Compound, Space group, System, Theory, Remark, Result, measured
cubic Mo6PbSn, Pm-3, -, PET-OMAD-S (machine-learned potential), -, V/N 17 Å³ per atom, -
monoclinic ordered Sn0.5Si2.5Ge2C, Pm, -, PET-OMAD-S (machine-learned potential), -, E_form 0.2 eV atom⁻¹, -
hexagonal NiHI, P6_3/mmc, +1.5% strain applied along the [0001] axis, PBE, -, V/N 18 Å³ per atom, -
B2 LuHg, -, -, LDA, -, density of states within about 0.2 eV of the Fermi energy 0.708 states/eV per atom; mean carrier speed at the Fermi energy 5.155 10⁵ m/s, -
hexagonal ZnTe, P6_3mc, "(0001) biaxial strain, ε = +0.5%", HSE06@PBE, -, calculated minimum direct band gap 1.903 eV, "ZnTe (P63mc): band gap 2.3 eV (nanostructure, micro-photoluminescence of single nanowires at room temperature)"
CdGa2O4 spinel, -, "(001) biaxial strain, ε = +0.5%", PBEsol, -, volumetric mass density 6.497 g/cm^3; average nearest-neighbor distance ⟨dNN⟩ 2.030 Å; minimum distance from Ga to its nearest neighbors 2.011 Å; longest Ga bond length in the first coordination shell 2.021 Å; ε⊥ (normal to the (001) plane) -0.607 %, "unstrained CdGa2O4 (spinel, Fd-3m): density 6.62 g/cm³ (X-ray density)"
AlH3, R-3c, +2% uniaxial strain along [0001], r2SCAN, -, E_strain 0.870 meV/atom; uniaxial normal stress (compression negative) 2.369 GPa, -
rhombohedral ordered Sn0.125Si0.875, R3m, "(0001) biaxial strain, ε = +1%", GFN1-xTB (tight binding), -, E_strain 2.263 meV/atom; direction-averaged in-plane stress σip (positive for tension) 1.527 GPa, -
monoclinic Sc2GeSiO7, Cm, "(010) plane strained biaxially by +2.4%, remaining dimensions unchanged", HSE06, -, calculated minimum direct band gap 6.283 eV, -
tetragonal PbTiO2Te, I4mm, -, PBEsol, -, unit-cell parameter a 3.641 Å; length of lattice vector c 13.01 Å; volumetric mass density 7.985 g/cm^3; average nearest-neighbor distance ⟨dNN⟩ 2.307 Å, -
tetragonal Re2AgIn, P4/mmm, -, PBEsol, -, density of states within about 0.2 eV of the Fermi energy 1.084 states/eV per atom; mean carrier speed at the Fermi energy 4.112 10⁵ m/s, -
trigonal ordered Mg0.4Cd0.4Hg0.2S, P3m1, -, PET-OMat-S (machine-learned potential), -, wavenumber of the lowest-lying optical phonon at the Brillouin zone centre (negative if imaginary) 17.94 cm^-1, -
monoclinic Zr3CN2, C2/m, "C2/m chemical order, 44% hetero-pairs", LDA, -, density of states within about 0.4 eV of the Fermi energy 0.290 states/eV per atom, -
monoclinic In3GaAl2N6, Cm, "(001) biaxial strain, ε = -2.4%", PBEsol, -, V/N 13 Å³ per atom, -
orthorhombic MgAl, Imma, -, PET-OMAD-S (machine-learned potential), -, V/N 19 Å³ per atom, -
tetragonal ordered Ba0.5Sr0.5H2, P4/mmm, -, PBEsol, doubtful, mean electronic dielectric constant ε∞ 3.963; directionally averaged long-wavelength refractive index 1.991, -
tetragonal SnSi6C7, I-4m2, "(001) biaxial strain, ε = -1%", PBE, doubtful, hole eff. mass (directional harmonic avg.) 0.773 m_0, -
MgZn3O4, Pmn21, -, HSEsol, -, calculated electronic band gap 2.7 eV, "MgZn3O4 (alloy, P63mc): band gap 3.83 eV (film, optical absorption)"
cubic ordered GaSb0.75P0.25, P-43m, -, WC, -, V/N 27 Å³ per atom, -
In4S5Se, C2, -, HSE06@PBE, "doubtful: the step to a band edge, which was taken from another method's bands, may not hold here", calculated electronic band gap 1.3 eV, -
cubic SbSe, Fm-3m, -, PBE, -, V/N 27 Å³ per atom, -
orthorhombic Ba3ZrTi2O9, Pmm2, -, PBEsol, -, unit-cell parameter a 4.054 Å; b-axis length 12.03 Å; length of lattice vector c 4.127 Å; volumetric mass density 6.131 g/cm^3; average nearest-neighbor distance ⟨dNN⟩ 2.113 Å; minimum distance from Ti to its nearest neighbors 1.829 Å, -
MgGeN2, P3m1, "-2.25% biaxial strain in the (0001) plane, other dimensions held", MACE-MPA-0+D3(BJ) (machine-learned potential), -, wavenumber of the lowest-lying optical phonon at the Brillouin zone centre (negative if imaginary) 122.9 cm^-1, -
cubic ordered K2Te0.75Se0.25, Pm-3m, -, PBE, -, calculated electronic band gap 2.0 eV, -
AlCl3, -, "2D slab, +2% in-plane biaxial strain", r2SCAN, -, average nearest-neighbor distance ⟨dNN⟩ 2.338 Å; thickness between the outermost atoms 2.636 Å; minimum distance from Cl to its nearest neighbors 2.338 Å; longest Cl bond length in the first coordination shell 2.338 Å, -
orthorhombic MnFe2, Cmme, "(100) biaxial strain, ε = +0.8%", PBEsol, -, magnetic moment per atom 1.7 Bohr magnetons per atom, -
rhombohedral Zr2Nb3N5, R-3m, -, optB88-vdW, doubtful, density of states within about 0.2 eV of the Fermi energy 0.470 states/eV per atom, -
rhombohedral ordered Hg0.8Zn0.2S, R3m, -, PBE+D3, -, V/N 25 Å³ per atom, -
HfTa5C6, P-3m1, -, PBEsol, -, E_form -0.8 eV atom⁻¹, -
tetragonal ordered Sn0.25Si0.75, P-4m2, "(001) biaxial strain, ε = -1.5%", LDA, -, V/N 22 Å³ per atom, -
YInF6, P4/mmm, "+1.5% biaxial strain in the (110) plane, other dimensions held", PET-MAD-S 1.6 (machine-learned potential), -, E_strain 5.083 meV/atom; direction-averaged in-plane stress σip (positive for tension) 2.735 GPa, -
B1 NaF, -, -, r2SCAN, -, calculated electronic band gap 7.0 eV, band gap 11.5 eV